Crystal; Space group; Case; Method; Remark; Result; lab value
DyTlS₂; R3̄m, No. 166; (101̄4)-oriented surface; r2SCAN+rVV10; 4f levels left out; "semilocal ionisation energy 4.36 eV; semilocal electron affinity 2.64 eV"; -
LaCCl; C2/m, No. 12; -; r2SCAN+D4; -; "shear modulus 15 GPa; Young's modulus 39 GPa"; -
AgZn2InTe4; I-42m; -; r2SCAN+rVV10; -; "density 5.85 g/cm³; energy above competing phases 10 meV/atom; cohesive energy 2.82 eV/atom"; -
Ru₂ThP₂; Pnma, No. 62; -; r2SCAN+rVV10; -; "density 10.09 g/cm³; energy above competing phases -33 meV/atom; cohesive energy 6.49 eV/atom"; -
Cr₂VC₂; Cmcm, No. 63; -; r2SCAN; -; "density 6.18 g/cm³; energy above competing phases 79 meV/atom; states at Fermi level 0.60 per eV per atom"; -
Zn₂MgTe₃; Cc, No. 9; -; G0W0 from r2SCAN; -; calculated band gap by G0W0 3.00 eV; -
InYS₃; P2₁/m, No. 11; -; an optimally tuned hybrid (PBE-based); -; "tuned share of exact exchange at short range 32.5 %; spread of the Wannier function that it's tuned on 2.10 Å²"; -
thiogallate-type Al₂CdS₄; -; (101)-oriented surface; r2SCAN; may be polar; surface energy 0.6 J/m2; -
Bi₂AsSe; R3̄m, No. 166; (112̄6)-oriented surface; r2SCAN+rVV10; -; work function 4.3 eV; -
NiCo; R3̄m, No. 166; -; r2SCAN; -; formation energy 0.0 eV/atom; -
Hf2TcOs; Fm-3m; (210) surface; r2SCAN; -; work function 3.9 eV; -
ZnTmCsSe₃; Cmcm, No. 63; -; r2SCAN+rVV10; -; volume 29 Å³/atom; volume 29.27 Å³/atom (153 K, diffraction)